DFT (r2SCAN) predicts that monoclinic Cu2S2Se2SiZn in C2 has an electron-phonon coupling λ with 0.05 holes per atom in r2SCAN of 0.215, a logarithmic mean energy of the phonons that couple with 0.05 holes per atom in r2SCAN of 16.1 meV, a superconducting temperature by anisotropic theory with 0.05 holes per atom in r2SCAN of 0.0 K and a superconducting temperature with 0.05 holes per atom in r2SCAN of 0.0 K.

r2SCAN+U gives trigonal K2O8V2Zr in P-3 a magnetic moment of 0.00 μB per atom.

Meep, on r2SCAN with the gap of HSE06 gives chalcopyrite magnesium silicon phosphide a wire-grid extinction ratio at 193 nm of 23.7 dB and a wire-grid transmittance at 193 nm of 35 %.

r2SCAN, at 300 K with vibrations gives cubic Al2Ni6Y3 in Im-3m a volume at 300 K with vibrations by r2SCAN of 16.12 Å³ per atom. In the lab, it shows a volume of 16.10 Å³/atom (diffraction).